Calculated properties

With AM05, we obtain for ZrSnGeSiO8 (Pm) a calculated maximum bandgap in the neighbourhood of the Fermi energy of 1.831 eV and a calculated energy of the lowest unoccupied state relative to the highest occupied state of 1.831 eV. With HSE06@PBE, we obtain for ordered W0.25Mo0.75SSe (P3m1) a calculated maximum bandgap in the neighbourhood of the Fermi energy of 0.848 eV and a calculated energy of the lowest unoccupied state relative to the highest occupied state of 0.848 eV. Calculations on ordered Hf0.5Zr0.25Ti0.25O2 (Pmm2) with HSEsol yield a calculated maximum bandgap in the neighbourhood of the Fermi energy of 3.521 eV and a calculated energy of the lowest unoccupied state relative to the highest occupied state of 3.521 eV. With PBE, we obtain for a chlorine-on-selenium substitution (ClSe) in ordered Cd0.25Zn0.75S0.75Se0.25 (Cm) (under +1.6% of biaxial strain in the (001) plane (on the ordered crystal's own axes), 1 in 4) a calculated maximum bandgap in the neighbourhood of the Fermi energy of 1.308 eV and a calculated energy of the lowest unoccupied state relative to the highest occupied state of 0.000 eV. Experiment gives undoped BaF2 (Fm-3m) a band gap of 10.5 eV. Calculations on a neutral fluorine-site vacancy (VF) in fluorite-type BaF2 (24-atom cell) with PBEsol yield a calculated maximum bandgap in the neighbourhood of the Fermi energy of 5.223 eV and a calculated energy of the lowest unoccupied state relative to the highest occupied state of 0.402 eV. In the lab, MoSSe (P3m1) shows a band gap of 1.96 eV (film, 1 layer, 13 K, scanning tunnelling spectroscopy). With HSE06, we obtain for MoSSe (P63mc) a calculated maximum bandgap in the neighbourhood of the Fermi energy of 1.205 eV and a calculated energy of the lowest unoccupied state relative to the highest occupied state of 1.205 eV. With HSE06, we obtain for TiSi3O8 (C2/m) a calculated maximum bandgap in the neighbourhood of the Fermi energy of 3.563 eV and a calculated energy of the lowest unoccupied state relative to the highest occupied state of 3.563 eV. With HSE06, we obtain for a titanium-on-aluminum substitution (TiAl) in ScAl2Ga3As6 (P31m) (1 in 6) a calculated maximum bandgap in the neighbourhood of the Fermi energy of 1.351 eV, a calculated energy of the lowest unoccupied state relative to the highest occupied state of 0.239 eV and a maximum spin magnetic moment on a single atom of 0.045 μ_B. Measurements on In0.5Ga0.5N (alloy, wurtzite, P63mc) find a band gap of 1.75 eV (film, 295 K, optical absorption). With r2SCAN+D3(BJ), we obtain for ordered In0.5Ga0.5N (P3m1) a calculated maximum bandgap in the neighbourhood of the Fermi energy of 0.691 eV and a calculated energy of the lowest unoccupied state relative to the highest occupied state of 0.691 eV. With HSE06, we obtain for Sc2GaAlO6 (R3) a calculated maximum bandgap in the neighbourhood of the Fermi energy of 6.198 eV and a calculated energy of the lowest unoccupied state relative to the highest occupied state of 6.198 eV. With optB88-vdW, we obtain for hexagonal Li3P (under +2% of biaxial strain in the (0001) plane) a calculated maximum bandgap in the neighbourhood of the Fermi energy of 0.922 eV and a calculated energy of the lowest unoccupied state relative to the highest occupied state of 0.922 eV. When undoped BN (P-6m2) is measured, the optical gap is 6.04 eV (deep-UV cryogenic micro-photoluminescence of the exciton). Calculations on a neutral nitrogen-site vacancy (VN) (site 1 of 2) in BN (P-6m2) (48-atom cell) with rev-vdW-DF2 (remark: doubtful: the moment doesn't fit the electron count, so bands are partly filled on this k-mesh) yield a calculated maximum bandgap in the neighbourhood of the Fermi energy of 2.345 eV and a calculated energy of the lowest unoccupied state relative to the highest occupied state of 0.000 eV. Calculations on a neutral selenium-site vacancy (VSe) (next to 1 Al) in LiLu4AlSe8 (F-43m) (28-atom cell) with PBE0@PBE yield a calculated maximum bandgap in the neighbourhood of the Fermi energy of 2.060 eV and a calculated energy of the lowest unoccupied state relative to the highest occupied state of 2.060 eV. As measured, CdTe (F-43m) has a band gap of 1.5 eV (bulk). Calculations on CdTe with HSE06 yield a calculated maximum bandgap in the neighbourhood of the Fermi energy of 1.514 eV and a calculated energy of the lowest unoccupied state relative to the highest occupied state of 1.514 eV. Calculations on PbSnSTe (R3m) with PBE yield a calculated maximum bandgap in the neighbourhood of the Fermi energy of 0.271 eV and a calculated energy of the lowest unoccupied state relative to the highest occupied state of 0.271 eV. Calculations on ordered In0.5Al0.5As0.5Sb0.5 (P3m1) with PBE0 yield a calculated maximum bandgap in the neighbourhood of the Fermi energy of 1.555 eV and a calculated energy of the lowest unoccupied state relative to the highest occupied state of 1.555 eV. Calculations on a lead-on-thallium substitution (PbTl) in TlPF6 (R-3m) (1 in 4) with HSE06@PBE yield a calculated maximum bandgap in the neighbourhood of the Fermi energy of 5.271 eV, a calculated energy of the lowest unoccupied state relative to the highest occupied state of 1.107 eV, a M_tot per cell of 1 μ_B and a maximum spin magnetic moment on a single atom of 0.259 μ_B. Experimentally, Si0.5Ge0.5 (alloy, amorphous) has an optical gap of 1.43 eV (film, hydrogenated a-Si,Ge:H, about 50 at.% Ge, magnetron sputtered, Tauc plot). Calculations on Sb substituting for Ge in SiGe (R-3m) (1 in 14) with LAK yield a calculated maximum bandgap in the neighbourhood of the Fermi energy of 1.034 eV and a calculated energy of the lowest unoccupied state relative to the highest occupied state of 0.000 eV. With LDA, we obtain for a neutral scandium-site vacancy (VSc) in ScBiO2S (P-6m2) (30-atom cell) a calculated maximum bandgap in the neighbourhood of the Fermi energy of 2.082 eV and a calculated energy of the lowest unoccupied state relative to the highest occupied state of 0.000 eV. When undoped InGaO3 (β-Ga2O3 type, C2/m) is measured, the band gap is 3.3 eV (approximate). Calculations on a tin-on-gallium substitution (SnGa) in monoclinic InGaO3 (C2/m) (1 in 6) with PBE yield a calculated maximum bandgap in the neighbourhood of the Fermi energy of 1.048 eV and a calculated energy of the lowest unoccupied state relative to the highest occupied state of 0.000 eV. Calculations on the neutral hafnium self-interstitial (Hf_i) in HfSSe (P2/m) (24-atom cell) with LAK yield a calculated maximum bandgap in the neighbourhood of the Fermi energy of 0.690 eV and a calculated energy of the lowest unoccupied state relative to the highest occupied state of 0.000 eV. Calculations on a neutral selenium-on-sulfur antisite (SeS) in ordered AlSe0.5S0.5 (P-6m2) (32-atom cell) with rev-vdW-DF2 yield a calculated maximum bandgap in the neighbourhood of the Fermi energy of 1.167 eV and a calculated energy of the lowest unoccupied state relative to the highest occupied state of 1.167 eV. Experimentally, undoped SnS2 (P-3m1) has a band gap of 2.28 eV (single crystal, XPS and inverse photoemission). Calculations on a gallium-on-tin substitution (GaSn) in 2H-SnS2 (1 in 9) with rev-vdW-DF2 yield a calculated maximum bandgap in the neighbourhood of the Fermi energy of 0.912 eV and a calculated energy of the lowest unoccupied state relative to the highest occupied state of 0.000 eV. With LDA, we obtain for a tellurium-on-arsenic substitution (TeAs) in a sheet of WAsBr (under +2% of biaxial strain in its plane, 1 in 12) a calculated maximum bandgap in the neighbourhood of the Fermi energy of 0.674 eV and a calculated energy of the lowest unoccupied state relative to the highest occupied state of 0.000 eV.